Simulation summary

Crystal & Symmetry & System & experiment & Theory & Result \\
\hline
rhombohedral AlN$_{5}$Sc$_{4}$ & R$\bar{3}$m, rhombohedral & - & - & PBEsol & lattice constant a 3.113 Å; lattice constant c 37.96 Å; density 4.329 g/cm³; mean distance to the nearest neighbour 2.188 Å \\
CsGeI2Br & Pmmm & - & - & PBE & lattice constant a 4.478 Å; lattice constant b 5.527 Å; lattice constant c 8.206 Å; density 4.409 g/cm³; mean distance to the nearest neighbour 3.150 Å; shortest distance from I to its first shell of neighbours 3.071 Å \\
tetragonal Dy$_{2}$O$_{2}$Te & I4/mmm, tetragonal & (001) biaxial strain, ε = -0.75% & unstrained Dy2O2Te (I4/mmm): a = 3.921, c = 12.39 Å (powder X-ray diffraction) & PBE & lattice constant a 3.922 Å; lattice constant c 12.76 Å; density 8.202 g/cm³; mean distance to the nearest neighbour 2.494 Å; shortest distance from O to its first shell of neighbours 2.250 Å; longest distance from O to its first shell of neighbours 2.250 Å \\
orthorhombic Ag$_{3}$Au & Cmmm, orthorhombic & - & - & LDA & lattice constant a 5.684 Å; lattice constant b 8.025 Å; lattice constant c 2.842 Å; density 13.33 g/cm³; mean distance to the nearest neighbour 2.840 Å; shortest distance from Au to its first shell of neighbours 2.840 Å \\